At the r²SCAN level, OsGa2 (space group I4/mmm) shows an average volume per atom of 14.1 A^3/atom.

According to r²SCAN, tetragonal ZnSc8Ti9N18 (zinc scandium titanium nitride) (space group No. 123) has a total magnetic moment per atom of 0.00 μ_B/atom.

At the r²SCAN level, Rb3Zn4As4Br (space group P4/mmm) shows a line resistivity at 8 nm linewidth and 300 K (square cross-section, r2SCAN) of 30.9 μΩ-cm.

According to HSE06, intrinsic part, bands filled at 300 K, trigonal Bi2SbTe3 (space group No. 164) has a spin Hall conductivity σSH from the HSE06 hybrid functional of 124 ħ/e S/cm and a HSE06 intrinsic SHC for a spin current polarized along its flow direction of 101 ħ/e S/cm.

At the r²SCAN level, NaBa2Cu3S5 (space group C2/m) shows a ΔHf of -1.20 eV per atom.

At the r2SCAN+U+rVV10 level, tetragonal CuF4NO(100) surface (space group No. 108) shows a surface energy of 0.27 J m⁻².

According to r²SCAN, Ba3Sc2F12 (space group P4/mbm) has a G-modulus of 30 GPa and an E of 77 GPa.

At the Boltzmann equation in PET-MAD, on a structure that the potential relaxed and DFT didn't level, CaZn2P2 (space group P-3m1) (temperature: 300, grain: 50) shows a relative coherence contribution to the lattice thermal conductivity at 300 K (BTE, machine-learned potential) of 1.86 %, a four-phonon scattering rate normalized to the total rate for heat-carrying phonons at 300 K (BTE with MLP force constants) of 7.4 %, a MLIP-BTE mean free path Λ50 at 50% thermal conductivity accumulation at 300 K of 40.6 nm, a lattice thermal conductivity κa at 300 K (Boltzmann transport, ML potential) of 7.26 W/mK, a lattice thermal conductivity along the b axis at 300 K from the Boltzmann transport equation with a machine-learning potential of 7.26 W/mK and a κL,c(300 K) from MLIP + phonon BTE of 5.31 W/mK. As measured, it has a thermal conductivity of 3.3 W/(m K) (295 K, experimental lattice thermal conductivity).

At the r2SCAN+rVV10 level, tetragonal ordered Cd0.5Zn0.5S (space group No. 122) shows a mass density of 4.57 g cm⁻³, an energy relative to competing phases of 7 meV/atom and an E_coh of 3.16 eV per atom.

According to r²SCAN, tetragonal Ti-Ni-Sn compound Ti2Ni2Sn (space group No. 136) has a calculated VBM–CBM gap of 0.00 eV.

According to HSE06, CuSc2AsSe2 (space group R3m) has a calculated VBM–CBM gap of 0.58 eV.

At the r²SCAN level, trigonal Ge5O12Sn (space group No. 162) shows a B0 of 243 GPa.

At the r2SCAN, Reuss's bound at 300 K level, hexagonal CaIr6Si4 (calcium iridium silicide) (space group No. 187) shows a BR (300 K, r2SCAN) of 239.0 GPa.

According to r²SCAN, Co2Al4O9 (space group P-3c1) has an energy relative to competing phases of 34 meV/atom.

At the r²SCAN level, hexagonal Mg-Ni-Ga compound Mg2NiGa (space group No. 194) shows a ΔHf of -0.26 eV per atom.

At the r²SCAN level, the (10-11) surface of BiGeAsO6 (space group P312) shows a surface energy of 0.87 J m⁻².

According to r²SCAN, monoclinic La2Bi4O9 (lanthanum bismuth oxide) (space group No. 5) has an average volume per atom of 16.9 A^3/atom.

At the r2SCAN+rVV10 level, SrCu2SnGeTe4 (space group Cm) shows a calculated VBM–CBM gap of 0.37 eV.

At the an optimally tuned hybrid (PBE-based) level, orthorhombic GeO4Ti (space group No. 65) shows an optimally tuned short-range exact-exchange fraction of 24.5 % and a mean-square spread of the Wannier orbital chosen for optimal tuning of 0.91 Å².

At the r²SCAN level, tetragonal Mg-Ru-Pt-In compound Mg2RuPtIn2(100) surface (space group No. 134) shows an E_vac − EF of 3.93 eV.

At the the bands' velocities (r2SCAN, with PBEsol's spin-orbit correction) level, trigonal Br2CHf2 (space group No. 164) (spin-orbit: if heavy) shows a r²SCAN intraband plasma frequency with spin-orbit coupling correction, if any of 2.00 eV.

According to r²SCAN, Cu4AlSi (space group Amm2) (spin-orbit: if heavy) has a ρph(300 K) along the most conductive axis of 4.19 μΩ-cm, a resistivity anisotropy ρ_max/ρ_min of 2.06, a ρph(77 K) from Ziman's formula (r2SCAN, with any SOC correction) of 0.83 μΩ-cm, a relative increase in electron-phonon resistivity with temperature at 300 K in r²SCAN (spin-orbit correction included, if any) of 0.379 % per K, a r2SCAN Drude scattering time τ of electrons at 300 K, including any SOC correction of 25.2 fs and a r²SCAN intraband plasma frequency with spin-orbit coupling correction, if any of 5.54 eV.

According to r2SCAN+rVV10, tetragonal Bi2CsLi3Mg3Se2 (space group No. 119) has a ΔHf of -0.95 eV per atom.

According to r2SCAN, quasi-harmonic to first order, hexagonal La-Rh-Sn compound LaRhSn (space group No. 189) has a mean linear thermal expansion coefficient at 300 K from r2SCAN of 12.7 ×10⁻⁶ K⁻¹, a mean αL (r²SCAN, 300–1000 K) of 13.0 ×10⁻⁶ K⁻¹, a r2SCAN-calculated mean Grüneisen constant at 300 K of 2.09 and an isochoric temperature derivative of pressure at 300 K from r2SCAN of 3.73 MPa/K.

According to r²SCAN, monoclinic YTa3O9 (yttrium tantalum oxide) (space group No. 11) has a calculated VBM–CBM gap of 3.91 eV.

According to r²SCAN, In3Ga4AlSe12S8 (space group P1) has a high-frequency dielectric constant ε∞ (r2SCAN) of 7.49.

According to r²SCAN, tetragonal Sr-Ni-Al compound SrNiAl3 (space group No. 107) has a ΔHf of -0.34 eV per atom.

According to DD-RSH-CAM with spin-orbit coupling, monoclinic BaHPSr (space group No. 14) has a calculated DD-RSH-CAM minimum direct gap minus fundamental gap of 0.12 eV.

According to r2SCAN+U, triclinic SrNi7Al6O18 (strontium nickel aluminum oxide) (space group No. 2) has a calculated VBM–CBM gap of 0.88 eV.

According to HSEsol, tetragonal ordered Ga0.5Al0.5Sb (space group No. 115) has an εs of 12.9.

At the r²SCAN level, orthorhombic BaThInP3 (barium thorium indium phosphide) (space group No. 63) shows an average volume per atom of 28.4 A^3/atom.

According to r2SCAN, with independent particles, hexagonal C2CaHf3N2 (space group No. 194) has an extinction coefficient k of the film at 193 nm of 1.45 and a 193 nm refractive index (RI) of the film of 2.43.